Simulation summary

## orthorhombic lithium barium indium sulfide LiBa₂InS₄ (Ama2)
r²SCAN+rVV10 results
theoretical band gap: 3.15 eV
expt.: LiBa2InS4 (P21/c): band gap 3.05 eV (diffuse reflectance)

## orthorhombic scandium telluride Sc₂Te₃ (Fddd)
HSE06 results
theoretical band gap: 0.70 eV

## orthorhombic lithium manganese antimonide Li₄Mn₂Sb₃ (Imm2)
r2SCAN results
theoretical band gap: 0.00 eV

## orthorhombic thorium manganese silicide Th₂MnSi₅ (Amm2)
r2SCAN results
theoretical band gap: 0.00 eV

## tetragonal Cu₂AsO₄ (I4̄2m)
r2SCAN results
theoretical band gap: 0.00 eV

## trigonal copper iron oxide CuFe₂O₆ (P312)
r2SCAN results
theoretical band gap: 0.21 eV

## cubic magnesium beryllium selenide Mg₃BeSe₄ (P4̄3m)
HSE06 results
theoretical band gap: 3.67 eV

## RhAsTe (P213)
HSE06 results
theoretical band gap: 1.03 eV

## beta-Na2S2 (P63/mmc)
GW (G0W0 from r²SCAN) results
theoretical band gap: 3.46 eV

## wurtzite-derived MoZn₃N₄
HSE06 results
theoretical band gap: 3.30 eV

## Cs2Pt3Se5 (R-3m)
HSEsol results
theoretical band gap: 1.95 eV

## monoclinic CrMgLi₂Cs₂Te₄ (C2/m)
r2SCAN results
theoretical band gap: 0.07 eV

## rhombohedral lithium lutetium titanium oxide LiLuTi₂O₆ (R3)
HSE06 results
theoretical band gap: 5.34 eV

## BaZr(BO3)2 (R-3c)
HSE06 results
theoretical band gap: 6.04 eV

## monoclinic cesium tin bismuth arsenide Cs₂SnBiAs (C2/m)
HSE06 results
theoretical band gap: 1.16 eV

## monoclinic Ca₂SiB₂O₇ (P2₁)
r2SCAN results
theoretical band gap: 6.24 eV

## rhombohedral thallium tin telluride Tl₄SnTe₃ (R3̄m)
HSE06 results
theoretical band gap: 0.21 eV

## orthorhombic Be₂PN₃ (Imm2), spin-unpolarized
PBE results
theoretical band gap: 2.69 eV

## anticotunnite Mg₂Si
HSE06 results
theoretical band gap: 0.00 eV
expt.: Mg2Si (antifluorite, Fm-3m): band gap 0.77 eV (0 K, indirect)

## cubic intermetallic MgZr₃Pd₄ (Im3̄m)
r2SCAN results
theoretical band gap: 0.00 eV

## trigonal silver scandium telluride AgScTe₂ (P3m1)
HSE06 results
theoretical band gap: 1.23 eV

## tetragonal Zn₄SbPI₂ (I4̄)
HSEsol results
theoretical band gap: 2.26 eV

## orthorhombic intermetallic Ta₄V₃W₆Al₃ (Pmm2)
r2SCAN results
theoretical band gap: 0.00 eV

## monoclinic lithium titanium nitride Li₂TiN₂ (C2/c)
HSE06 results
theoretical band gap: 2.10 eV